{"formula": "Al4Sr", "sg": "I4/mmm", "xc": "GGA-PBEsol", "average volume per atom [Å³/atom]": 21.8}
{"formula": "SrAlSi", "sg": "P-6m2", "case": "Bi substituting for Si, 1 in 8", "xc": "PW91", "DOS within ~0.4 eV of E_F [states/eV per atom]": 0.434}
{"formula": "(11-20) ordered Sn0.5Ge0.5Te surface", "sg": "C2/m", "case": "4.3 Å thick", "xc": "LDA", "valence band maximum below the vacuum level [eV]": 4.50}
{"formula": "Al4GaIn5P4As6", "sg": "Pm", "xc": "WC", "remark": "doubtful: it includes the strain energy of another functional's geometry", "mixing energy relative to Ga3Al2P2As3 and In3Al2P2As3 in the Cm structure [meV per atom]": -1.430}
{"formula": "HfN", "sg": "P63/mmc", "case": "Zr_Hf defect, 25% Zr-doped, under -3% (0001) epitaxial strain", "xc": "GGA-PBEsol", "DOS within ~0.4 eV of E_F [states/eV per atom]": 0.272}
{"formula": "M'-TaYO4", "sg": "P2/c", "case": "V_Ta^× defect, pure-element reservoirs, 24-atom supercell", "xc": "PET-OMat-S (machine-learned potential)", "energy of formation [eV]": 17.06}
{"formula": "(100) Ag2KAsO4 surface", "sg": "I-42m", "case": "5.9 Å thick", "xc": "GGA-PBEsol", "E_surf [J m⁻²]": 0.30}
{"formula": "CuAl", "sg": "R-3m", "case": "V_Al^× defect, 32-atom host supercell, Al-rich regime", "xc": "GGA-PBE", "energy of formation [eV]": 1.12}
{"formula": "WVSi4", "sg": "Cmmm", "xc": "r²SCAN", "a-axis length [Å]": 4.490, "unit-cell edge length b [Å]": 7.778, "unit cell dimension c [Å]": 4.484, "volumetric mass density [g cm⁻³]": 7.362, "average nearest-neighbor distance [Å]": 2.567, "minimum interatomic distance [Å]": 2.538}
{"formula": "(001) SnZnO3 surface", "sg": "C2/m", "case": "11.6 Å thick", "xc": "GGA-PBE", "valence band maximum below the vacuum level [eV]": 7.70}
{"formula": "cubic perovskite PbCsI3", "experiment": "PbCsI3 (Pnma): volume = 44.39 Å³/atom (293 K, diffraction)", "xc": "GGA-PBE", "average volume per atom [Å³/atom]": 52.3}
{"formula": "VNbO4", "sg": "I41md", "case": "(110) surface, 9.4 Å film", "xc": "r²SCAN", "average nearest-neighbor distance [Å]": 1.899, "vertical distance between the film's topmost and bottommost nuclei [Å]": 9.161, "minimum interatomic distance [Å]": 1.836}